Simulation summary

Q: What does RS-DDH give for monoclinic O (oxygen) in C2/m?
A: The computed smallest direct gap is 2.960 eV.

Task: estimate the HSE06@PBE result for Rb3SiH7 in P4/mbm (on the lattice of K3SiH7).
Answer: computed smallest direct gap 3.905 eV

Q: What does rev-vdW-DF2 give for monoclinic Se₂S in P2₁?
A: The computed smallest direct gap is 1.330 eV.

Q: What does DFT-HSE06 give for orthorhombic AlGa₄As₃Sb₂ in Imm2 (P = 0.5 GPa)?
A: The computed smallest direct gap is 1.011 eV.

Q: What does DD-RSH-CAM give for monoclinic HgSb₂SeSCl₂ in Cm (ε_biax = -2% in the (100) plane)?
A: The computed smallest direct gap is 2.061 eV.

Task: estimate the RS-DDH result for SiO2 in P6322 (-2.4% uniaxial strain along [0001], other dimensions held).
Answer: computed smallest direct gap 9.972 eV
In the lab, unstrained SiO2 (P42/mnm) shows an optical gap of 8.75 eV (single crystal, 290 K, optical absorption threshold).

Task: estimate the DFT-HSE06 result for SnC9Si2 in P-4m2 (+3.6% uniaxial strain along [110]) (remark: doubtful).
Answer: computed smallest direct gap 0.852 eV

Q: What does HSE06@PBE give for scheelite-type barium tungsten oxide in I4₁/a (ε_biax = -2.25% in the (001) plane)?
A: The computed smallest direct gap is 6.604 eV.

Task: estimate the GW (G0W0@PBEsol) result for rhombohedral Hf₂InCuO₆ in R3.
Answer: computed smallest direct gap 2.480 eV

Q: What does HSE06@PBE give for 2H-TaLiS₂ in P6₃/mmc (uniaxial [1-100] strain of -0.5%)?
A: The computed smallest direct gap is 2.071 eV.

Task: estimate the evGW@r2SCAN result for Mg2AgAlTe4 in I-42m (-1.5% biaxial strain in the (100) plane, other dimensions held).
Answer: computed smallest direct gap 3.403 eV

Task: estimate the HSE06+D3 result for monoclinic C₂F₆Se in P2₁/m (P = 4.5 GPa).
Answer: computed smallest direct gap 4.448 eV

Task: estimate the DFT-r2SCAN result for monoclinic GaAlIn₃PAs₄ in C2.
Answer: computed smallest direct gap 0.752 eV

Task: estimate the DD-PBE0 result for monoclinic LiH₃NBr in P2₁.
Answer: computed smallest direct gap 7.538 eV

Task: estimate the DFT-HSE06 result for orthorhombic Sr₂Sb₂O₇ (strontium pyroantimonate) in Cmcm.
Answer: computed smallest direct gap 0.407 eV

Task: estimate the rev-vdW-DF2 result for monoclinic Pb₃As₂O₈ in C2/m (remark: doubtful: it relaxed to a cell whose proportions differ from the given one's by over 8%).
Answer: computed smallest direct gap 3.168 eV

Task: estimate the HSE12s result for LiLa2AgO2S2 in P-4m2.
Answer: computed smallest direct gap 3.450 eV and hole mass (harmonic mean over directions) 0.695 m_e

Task: estimate the HSE06+D3(BJ) result for triclinic C₃S₈ in P-1.
Answer: computed smallest direct gap 2.588 eV

Q: What does DFT-PBEsol give for monoclinic Zn₃LiKO₄ in Cm (ε_biax = +1.5% in the (001) plane)?
A: The computed smallest direct gap is 1.592 eV.

Task: estimate the DFT-r2SCAN result for KInS2 in Pna21.
Answer: computed smallest direct gap 2.584 eV

Q: What does PBEsol+D3(BJ) give for triclinic C₁₇H₁₅NO₄ in P1 (P = 1.5 GPa)?
A: The computed smallest direct gap is 2.350 eV.

Task: estimate the HSE06+D3(BJ) result for monoclinic Pt₂TiSe₆ in C2/m.
Answer: computed smallest direct gap 0.862 eV

Q: What does HSE06@PBE give for triclinic Zr₃HfO₈ in P1 ((001) biaxial strain, ε_∥ = +1.5%, ε_⊥ = 0)?
A: The computed smallest direct gap is 6.057 eV.

Task: estimate the B3LYP result for orthorhombic Se (elemental selenium) in Pnnm.
Answer: computed smallest direct gap 2.610 eV
As measured, Se (P3221) has a smallest direct gap of 1.95 eV (at an unstated temperature).